DFT results

Compound; Symmetry; Case; experimental value; Theory; Calculated bandgap [eV]
ZrHf3O8; Pm, no. 6; lattice parameters set to ZrTi3O8 values; -; DFT-PBE; 4.81
PbSrF4; R-3m, no. 166; lattice parameters set to BaSrF4 values; -; GW (G₀W₀@PBE); 6.99
ZnHgI4; P-4m2, no. 115; uniaxially strained by -1.6% along [100]; -; HSE06@PBE; 2.47
Sc5AlN6; C2/m, no. 12; +2% (001) biaxial strain; -; DFT-HSE06; 1.16
Cd2ZnF6; Immm, no. 71; -; -; DFT (LDA); 2.84
Mg2TiGeO6; R3, no. 146; -; -; DFT-PBEsol; 3.28
MgIn2GeO6; P-6m2, no. 187; -; -; HSE06@PBE; 1.48
Ba2NbPbO6; P4/mmm; on the lattice of Sr2NbPbO6; -; vdW-DF-C09; 0.00
SnGe6SeTe6; Cm, no. 8; uniaxially strained by +3% along [100]; -; HSE06@PBE; 0.62
tetragonal perovskite SrZrO3; -; -; -; DFT-HSE06; 5.16
Cd3SSeTe; Imm2, no. 44; -; -; PBE+D3(BJ); 0.50
β-TaNO; P2_1/c, no. 14; uniaxially strained by +0.75% along [100]; unstrained TaNO (P21/c): band gap 2.4 eV; DFT-PBE; 2.01
AlB2N3; Cm, no. 8; uniaxially strained by -1% along [001]; -; DFT-PBE; 2.74
Al2AsSb; P-4m2, no. 115; -; -; GW (G₀W₀@PBE); 1.39
In5GaAl2N6Sb2; Pm, no. 6; -; -; DFT (LDA); 0.00
KBiZr2O6; Pmm2; -; -; HSE06@PBE; 4.77
In2SbAs; P-4m2, no. 115; P-4m2 site ordering, fraction of unlike pairs = 67%; InAs0.50Sb0.50 (alloy, zinc blende, F-43m): band gap 0.11 eV (film, 5 K, magneto-infrared transmission); PBE0; 0.00
ZnCdTe2; P-4m2, no. 115; -; -; DFT-PBEsol; 0.67
Mg6WTeO12; R-3, no. 148; lattice parameters set to Mg6TeSeO12 values; -; PBE0@PBE; 6.16
θ-Al2O3; C2/m; -; band gap 7.4 eV (θ); DFT (LDA); 4.48
GeSSe; -; sheet, on the lattice of HfSSe; -; vdW-DF-C09; 0.33
TaNbO5; Pmn2_1, no. 31; biaxially strained by +2.4% in the (001) plane, cell otherwise fixed; -; DFT-PBE; 2.33
zinc-blende AlAs; -; -; band gap 2.17 eV (indirect, approximate); GW (G₀W₀@LDA); 1.92
Pb2SSe; Amm2, no. 38; -; PbS0.5Se0.5 (alloy, Fm-3m): band gap 0.33 eV (300 K); WC; 0.69